First-principles data

CrAuTe4 (P2/m)
functional: HSE
remark: not the ground state
atomic volume: 28.6 Å^3/atom

hexagonal close-packed Al
functional: GGA-PBEsol
atomic volume: 16.3 Å^3/atom
observed: Al (Fm-3m): volume = 16.60 Å³/atom (diffraction)

Ti3Ru2In3 (P-62m)
functional: r2SCAN+D3(BJ)+SOC
atomic volume: 17.3 Å^3/atom

Cr3Si-type Nb3Sb
functional: GGA-PBEsol
atomic volume: 18.0 Å^3/atom
observed: volume = 18.24 Å³/atom (diffraction)

TaTe4 (P4/mcc)
functional: PET-OMAD-S (machine-learned potential)
atomic volume: 28.8 Å^3/atom
observed: TaTe4 (P4cc): volume = 28.89 Å³/atom (diffraction)

Nb2Pt (I4/mcm)
functional: HSE
atomic volume: 17.5 Å^3/atom

Ga2B3P5 (Imm2)
functional: GGA-PBEsol
atomic volume: 14.5 Å^3/atom

Ti2Cr (Cmcm), at 2 GPa
functional: GGA-PBEsol
atomic volume: 14.4 Å^3/atom